At the hybrid DFT (HSE06) level, Mo2ZnC (No. 166) shows a calculated band gap Eg of 0.0 eV.
At the SCAN level, SnPtS2Te2 (No. 10) (under biaxial strain of +1.2% in the (001) plane) shows a density of states within about 0.2 eV of the Fermi energy of 0.140 states/eV per atom.
According to N12, CdHg4Se5 (No. 82) (under biaxial strain of -3% in the (001) plane) has a V/N of 29 Å^3/atom.
At the hybrid DFT (HSE06) level, PNi2GaO6 (R3) shows an enthalpy of formation of -1.7 eV atom⁻¹.
According to MACE-MPA-0 (machine-learned potential), BaVMnP2 (No. 5) has a S-wave velocity of the polycrystalline material of 2.720 km/s and a Debye temperature derived from elastic moduli of 332.7 K.
According to SevenNet-l3i5 (machine-learned potential), Sc7BiO4Se8 (I4mm) (remark: without LO-TO splitting) has a maximum zone-center phonon frequency (no LO-TO splitting) of 589 cm-1.
At the evGW0@r2SCAN level, MgAgAlSe3 (No. 8) (-2% [010] uniaxial strain) shows a calculated band gap Eg of 2.3 eV.
At the HSE06+D3 level, β-InSe (No. 194) shows a calculated band gap Eg of 1.3 eV. When InSe (P63/mmc) is measured, the band gap is 1.34 eV (as the energy of the lowest free exciton, at 17 K, by optical absorption, on a single crystal).
According to DFT-PBEsol, MnCo7 (No. 225) (under biaxial strain of -1% in the (001) plane) has a calculated band gap Eg of 0.0 eV.
At the DFT (r2SCAN) level, TiN (No. 187) shows a longitudinal sound velocity vl (polycrystalline) of 9.690 km/s, a S-wave velocity of the polycrystalline material of 5.724 km/s and a Debye temperature derived from elastic moduli of 881.5 K. When TiN (B1, Fm-3m) is measured, the Debye temperature is 636 K (calorimetric, computed per mole of metal atoms only, low-temperature specific heat). When TiN (Fm-3m) is measured, the longitudinal speed of sound is 9.4 km/s (Brillouin scattering) and the transverse speed of sound is 5.72 km/s (Brillouin scattering).
According to DFT-PBEsol, Zr4GaSnC2 (P-6m2) has a density of states within about 0.2 eV of the Fermi energy of 0.301 states/eV per atom.
At the DD-r2SCANH level, C6Cl4S4 (No. 14) (+1.2% [001] uniaxial strain) shows a calculated Eg^dir of 3.214 eV.